Computed values

Hg₂SnS₃ (space group P3̄m1, No. 164) was studied in GGA-PBEsol, where its elastic constant C33 equals 98.82 GPa, its elastic constant C44 equals 21.34 GPa, its Poisson's ratio (Hill average) equals 0.367, its longitudinal speed of sound in a polycrystal equals 3.590 km/s, its transverse speed of sound in a polycrystal equals 1.645 km/s and its elastic Debye temperature equals 199.6 K.
ScNbO₄ (scandium niobate) (space group P4̄m2, No. 115) was studied in GGA-PBEsol, where its computed band gap equals 1.9 eV. In the lab, ScNbO4 (monoclinic wolframite-type, P2/c) shows a band gap of 4.8 eV (powder, UV-vis diffuse reflectance).
Within MACE-MPA-0 (machine-learned potential), BaPbO₂ (space group Pma2, No. 28) is found to have a volume of 21 Å³ per atom.
InGa₄AlN₆ (space group Cm, No. 8) was studied in SevenNet-l3i5 (machine-learned potential), where its energy of formation equals -0.5 eV per atom.
ordered Ta₀.₅Nb₀.₅O₂ (space group Cmmm, No. 65) (at p = 3 GPa) was studied in GGA-PBEsol, where its volume equals 12 Å³ per atom.
Within GGA-PBE, Ca₂WMoO₈ (space group C2, No. 5) (+0.5% (010) biaxial strain) is found to have a volume of 14 Å³ per atom.
Cr₂CN (space group P6̄m2, No. 187) (+2.4% (101̄0) biaxial strain) was studied in rSCAN, where its density of states within about 0.2 eV of the Fermi level equals 0.470 states/eV per atom.
Within rev-vdW-DF2, Ag₂HfMoF₁₂ (space group Cmmm, No. 65) (at p = 1.5 GPa) (remark: doubtful) is found to have a lattice constant b of 7.000 Å, a lattice constant c of 9.277 Å, a density of 5.123 g/cm³ and a change in volume of -7.747 %.